1. Co$_3$GaN (R-3m, No. 166), P$_{\mathrm{N}}$, 1/7 substitution: r²SCAN+rVV10 electronic DOS in a window of about ±0.4 eV centered on the Fermi energy 0.535 states/eV per atom, spin polarisation in the vicinity of the Fermi level -36.04 %, total spin magnetic moment of the cell 20.01 Bohr magnetons, maximum site-projected spin moment 1.225 Bohr magnetons
2. A15 W$_3$Si (Pm-3n, No. 223): PET-OMat-S (machine-learned potential) V/N 15.1 Å^3/atom
3. Ni$_6$In$_2$SnSb (Pmm2, No. 25), V$_{\mathrm{Ni}}$ (q = 0) (next to 2 In, 6 Ni, 2 Sb and 1 Sn), 30 atoms/cell: HSE electronic DOS in a window of about ±0.4 eV centered on the Fermi energy 0.380 states/eV per atom
4. TiW$_2$(101) surface (I4/mmm, No. 139), film 11.9 angstroms in thickness: r²SCAN surface energy γ 3.16 J m⁻²
5. TaNb$_2$WC$_4$ (R3m, No. 160): GGA-PBEsol single-crystal elastic constant C33 572.6 GPa, single-crystal elastic constant C44 264.7 GPa, Hill-averaged Poisson ratio 0.238, polycrystalline longitudinal elastic wave velocity v$_l$ 7.413 km s⁻¹, transverse elastic wave velocity in the polycrystal 4.346 km s⁻¹, elastic-constant Debye temperature T$_D$ 649.2 K
6. Mg2Eu (P63/mmc), (10-10) surface, 10.8 Å film: HSE (remark: doubtful: it includes the strain energy of another functional's geometry) surface energy γ 0.59 J m⁻²
7. Ta$_3$W$_{13}$ (Amm2, No. 38), Hf$_{\mathrm{Ta}}$ (next to 2 Ta and 6 W), 1/6 substitution: r²SCAN unit-cell edge length a 6.386 Å, b-axis lattice constant 9.026 Å, unit-cell parameter c 9.041 Å, mean dopant-site bond length (CN = 8) 2.803 Å, lattice volume change on a per-atom basis 0.367 %
8. Ti$_5$Co$_6$Cu (C2/m, No. 12), V$_{\mathrm{Co}}$ (q = 0) (14-fold site), 24 atoms/cell: MS-PBEl electronic DOS in a window of about ±0.4 eV centered on the Fermi energy 0.762 states/eV per atom
9. BeCN$_2$(100) surface (I-4m2, No. 119), film 11.8 angstroms in thickness: HISS electron affinity 1.41 eV
10. InGaSe$_3$(010) surface (Cc, No. 9), film 17.9 angstroms in thickness: PET-OMAD-S (machine-learned potential) surface energy γ 0.33 J m⁻²
11. TaSn3S8 (P-3m1), neutral Ta-on-Sn antisite (site 1 of 2), 36-atom cell: r²SCAN+D3(BJ) mean outward displacement of first-shell atoms from the defect site -0.099 Å, maximum atomic displacement in the host lattice 0.159 Å
12. MgSc$_2$Fe(110) surface (P4/mmm, No. 123), film 8.8 angstroms in thickness: DFT-LDA E$_{vac}$ − E$_F$ 3.82 eV
13. Pb$_4$Cd$_2$Se$_3$Te$_3$ (Cm, No. 8): r²SCAN unit-cell edge length a 14.47 Å, b-axis lattice constant 4.385 Å, unit-cell parameter c 12.43 Å
14. SrCrO4 (Imma): GGA-PBEsol V/N 14.9 Å^3/atom; vs lab value: SrCrO4 (P21/c): volume 14.26 Å³/atom (diffraction)
15. ZrIrSi (Pnma), (100) surface, 6.5 Å film: r²SCAN+SOC electronic DOS in a window of about ±0.2 eV centered on the Fermi energy 0.716 states/eV per atom
16. Ca$_3$STe$_2$ (P6$_3$/mmc, No. 194): PET-OMat-S (machine-learned potential) lowest ω$_{opt}$(Γ) (< 0 if imaginary) 25.54 cm-1